Compound  Space group  System  Method  Remark  Work function [eV]  experimental value
HfSeTe  P3m1  isolated sheet, 2 layers  PBE  doubtful  4.82  -
calcium zirconium silicide CaZrSi2  Amm2  (010) slab, 6.1 Å film  PBE  -  3.70  -
intermetallic RuNi  P4/mmm  (110) slab, 10.9 Å film  r²SCAN  -  4.88  -
tin monoxide  -  substitutional fluorine impurity at the oxygen site in a sheet, 12.5% F  PBEsol  -  2.99  -
3R graphite (carbon)  -  isolated sheet, 3 layers  MS2  doubtful  4.07  C (P63/mmc): work function = 4.8 eV (film, 7 layers, Kelvin probe force microscopy in ultra-high vacuum)
3R-MoSSe  -  isolated sheet, 5 layers  PBE+D3(BJ)  doubtful  3.55  -
tantalum niobium nitride TaNbN2  P-6m2  (11-20) slab, 5.9 Å film  r2SCAN+SOC  -  3.91  -
intermetallic RuIr  P-3m1  (10-11) slab, 9.1 Å film  PBE  -  4.67  -
intermetallic CoCuAl2  -  film with its surfaces parallel to the (110) planes, about 10 Å thick  PBEsol  -  4.80  -
Sn2SeS3  -  neutral selenium vacancy in a sheet, 36-atom cell  PBE  doubtful: the cell's symmetry or starting geometry may have kept it from a lower structure  4.93  -
intermetallic Au2InGa2  P6_3/mmc  (0001) slab, 19.3 Å film  r²SCAN  -  4.19  -
NiAs-type nickel bismuthide  -  (10-10) slab, 14.2 Å film  PBEsol  -  4.22  -
Ge2SiC  P3m1  (11-20) slab, 3.6 Å film  PBEsol  -  4.45  -
Sb2SeTe2  -  neutral antimony vacancy (next to 6 Te) in a sheet, 35-atom cell  PBEsol  doubtful  5.41  -
cubic boron arsenide  -  (110) slab, 5.1 Å film  LDA  -  5.61  -
TaVH  Fdd2  (010) surface, 4.5 Å film  PBE  -  4.42  -